DFT results

Ni3Cu (I4/mmm)
functional: SevenNet-l3i5 (machine-learned potential)
volume per atom: 11.0 Å³/atom

PbRh₄As (R3̄m)
functional: PET-OMat-S (machine-learned potential)
volume per atom: 17.8 Å³/atom

NiPdGeSi (Pmn2₁), +0.5% biaxial strain in the (100) plane
functional: DFT-PBE
volume per atom: 14.5 Å³/atom

Au₂O₃I (R3̄m), at 4 GPa
functional: DFT-PBEsol
volume per atom: 16.1 Å³/atom

SnZrPb₂O₆ (Fm3̄m)
functional: DFT-PBE
volume per atom: 14.3 Å³/atom

LaLuCO (R3m)
functional: DFT-PBEsol
volume per atom: 16.0 Å³/atom

CuAu-I ordered In₀.₅Ga₀.₅As, +3% uniaxial strain along [110]
functional: DFT-r2SCAN
volume per atom: 25.8 Å³/atom

L11 PtPd
functional: SevenNet-l3i5 (machine-learned potential)
volume per atom: 15.5 Å³/atom

tetragonal WSi2 (I4/mmm)
functional: DFT-PBE
volume per atom: 13.7 Å³/atom
measured: volume 13.48 Å³/atom (diffraction)

8H-zinc sulphide
functional: Stillinger-Weber (force field)
volume per atom: 19.7 Å³/atom
measured: volume 19.71 Å³/atom (8-layer polytype, diffraction)

stishovite (SiO2) (P42/mnm)
functional: DFT-PBE
volume per atom: 8.1 Å³/atom
measured: volume 7.76 Å³/atom (diffraction)

LGSe (LiGaSe₂) (Fdd2)
functional: PET-OMat-S+D3(BJ) (machine-learned potential)
volume per atom: 22.8 Å³/atom
measured: LiGaSe2 (Pna21): volume 22.98 Å³/atom (diffraction)

zinc metastannate (ZnSnO₃) (R32), +1% biaxial strain in the (0001) plane
functional: rigid-ion Morse (force field)
volume per atom: 11.3 Å³/atom

GaScO₃ (Cm)
functional: PET-OMAD-S+D3(BJ) (machine-learned potential)
volume per atom: 10.9 Å³/atom

bcc indium
functional: vdW-DF-cx
volume per atom: 26.8 Å³/atom
measured: In (I4/mmm): volume 26.14 Å³/atom (diffraction)

Ta7Fe6 (R-3m), spins alternating (0001) planes
functional: DFT-PBE
volume per atom: 14.7 Å³/atom

AgNi (R3̄m), +2% biaxial strain in the (11-20) plane
functional: EAM (force field)
volume per atom: 14.9 Å³/atom

MoWS2Se2 (P-6m2)
functional: PBE+D3(BJ)
volume per atom: 18.5 Å³/atom

Sn₉C (Cm)
functional: DFT-PBE
volume per atom: 32.2 Å³/atom

indium(III) bromide (InBr₃) (R3̄c)
functional: DFT-r2SCAN
volume per atom: 29.8 Å³/atom
measured: InBr3 (C2/m): volume 30.33 Å³/atom (diffraction)

SnRuSr₂O₆ (P4/mcc)
functional: SevenNet-0 (machine-learned potential)
volume per atom: 13.3 Å³/atom

AsMn₂SbO₆ (R3m)
functional: MACE-MPA-0 (machine-learned potential)
volume per atom: 13.5 Å³/atom

In3GaO6 (R3), -2% biaxial strain in the (0001) plane
functional: PET-OMat-S (machine-learned potential)
volume per atom: 12.2 Å³/atom

ordered AlSe₀.₇₅S₀.₂₅ (P3m1), +1% uniaxial strain along [11-20]
functional: PBE+D3(BJ)
volume per atom: 23.9 Å³/atom

aluminum nitride (AlN) (Fm3̄m)
functional: RPBE
volume per atom: 8.5 Å³/atom
measured: AlN (P63mc): volume 10.43 Å³/atom (diffraction)

Al7P4As3 (R3m), R3m order with 43% unlike pairs
functional: PET-OMAD-S (machine-learned potential)
volume per atom: 21.5 Å³/atom

silicon-XII
functional: DFT-PBEsol
volume per atom: 17.7 Å³/atom
measured: Si (Fd-3m): volume 20.02 Å³/atom (298 K, diffraction)

famatinite-type Cu₃AsSe₄
functional: PET-OMAD-S (machine-learned potential)
volume per atom: 20.9 Å³/atom

MnW₂O₆ (P1)
functional: PBE+U
volume per atom: 12.5 Å³/atom

Ga2PAs (R3m)
functional: PET-OMAD-S (machine-learned potential)
volume per atom: 21.4 Å³/atom

ZnSiN2 (P-6m2), at 3 GPa
functional: DFT (LDA)
volume per atom: 11.0 Å³/atom

Y2GaAlN4 (P2/m)
functional: DFT-r2SCAN
volume per atom: 11.7 Å³/atom